When hexagonal BaTiGa4 (P6/mmm) is calculated with PET-OMat-S (machine-learned potential), the cell volume per atom is 22.2 Å3/atom.
When trigonal CuGe2SnO5 (P3m1) (biaxially strained by +0.5% in the (0001) plane) is calculated with rev-vdW-DF2, the cell volume per atom is 14.8 Å3/atom.
When tetragonal ordered HgS0.6Se0.4 (I-4m2) is calculated with AM05, the cell volume per atom is 27.1 Å3/atom.
When InAlO3 (Pm-3m) (at 3 GPa) is calculated with MACE-MPA-0 (machine-learned potential), the cell volume per atom is 10.2 Å3/atom.
When unstrained Li2ZrF6 (P-31m) is measured, the volume is 11.12 Å³/atom (diffraction). We ran SCAN on trigonal lithium hexafluorozirconate (biaxially strained by +0.5% in the (0001) plane) and found that its cell volume per atom is 10.9 Å3/atom.
We ran r²SCAN on rhombohedral ordered ScIn0.5Ga0.5O3 (R3) (+1.5% [1-100] uniaxial strain) and found that its cell volume per atom is 11.5 Å3/atom.
When unstrained CaMg2Bi2 (P-3m1) is measured, the volume is 29.76 Å³/atom (diffraction). We ran r²SCAN on trigonal CaMg2Bi2 (P-3m1) (+0.5% [1-100] uniaxial strain) and found that its cell volume per atom is 30.1 Å3/atom.
We ran LDA on rhombohedral ordered Sn0.4375Si0.5625 (R3m) (biaxially strained by -4.5% in the (0001) plane) and found that its cell volume per atom is 23.4 Å3/atom.
When antiperovskite Co3SnC (Pm-3m) (-1.2% biaxial strain in the (001) plane) is calculated with PET-OMat-S (machine-learned potential), the cell volume per atom is 11.2 Å3/atom.
We ran SevenNet-l3i5 (machine-learned potential) on Sr4HgCdGe2 (R-3m) (-1% biaxial strain in the (11-20) plane) and found that its cell volume per atom is 30.1 Å3/atom.
We ran PET-OMat-S (machine-learned potential) on tetragonal ordered In0.5Ga0.25Al0.25Sb (I-4) and found that its cell volume per atom is 33.1 Å3/atom.
We ran PBE+D3(BJ) on Cd2ZnCl6 (C2/m) and found that its cell volume per atom is 23.9 Å3/atom.
As measured, H4CoO2Cl2 (C2/m) has a volume of 12.02 Å³/atom (5 K, diffraction). We ran GGA-PBEsol on monoclinic H4CoO2Cl2 (C2/m) and found that its cell volume per atom is 12.6 Å3/atom.
We ran GGA-PBEsol on tetragonal ordered Ca0.5Sr0.5TiO3 (P4/mmm) and found that its cell volume per atom is 11.6 Å3/atom.
When Cu2CdSiSe4 (I-4) (+0.5% uniaxial strain along [001]) is calculated with PET-MAD-S 1.6 (machine-learned potential), the cell volume per atom is 22.5 Å3/atom.
We ran PET-OMAD-S+D3(BJ) (machine-learned potential) on kochkarite (PbBi4Te7) (P-3m1) and found that its cell volume per atom is 31.6 Å3/atom.
We ran PET-MAD-S 1.6+D3(BJ) (machine-learned potential) on double perovskite Cs2LiLuCl6 (P = 1.5 GPa) and found that its cell volume per atom is 25.9 Å3/atom.
When rhombohedral MgSb2TiS6 (R3) is calculated with PET-OMat-S (machine-learned potential), the cell volume per atom is 22.7 Å3/atom.
When rhombohedral ordered HgSe0.5Te0.5 (R3m) (P = 3 GPa) is calculated with MACE-MPA-0 (machine-learned potential), the cell volume per atom is 31.8 Å3/atom.
We ran GGA-PBEsol on cubic lithium bismuthide and found that its cell volume per atom is 18.4 Å3/atom.
Experiment gives LiBeSb (P63mc) a volume of 16.78 Å³/atom (diffraction). We ran PW91 on hexagonal LiBeSb (P63mc) and found that its cell volume per atom is 17.0 Å3/atom.
Experiment gives unstrained TaVO5 (Pnma) a volume of 16.19 Å³/atom (diffraction). When orthorhombic TaVO5 (Pmn21) (biaxially strained by +1.5% in the (100) plane) is calculated with PET-OMat-S (machine-learned potential), the cell volume per atom is 13.6 Å3/atom.
In experiments on CuAlO2 (P63/mmc), the volume is 9.99 Å³/atom (diffraction). We ran SevenNet-0 (machine-learned potential) on 2H-CuAlO2 (P63/mmc) and found that its cell volume per atom is 10.2 Å3/atom.
As measured, unstrained CdSe (P63mc) has a volume of 28.05 Å³/atom (diffraction). When wurtzite cadmium selenide (P63mc) (+1% [0001] uniaxial strain) is calculated with GGA-PBE, the cell volume per atom is 30.2 Å3/atom.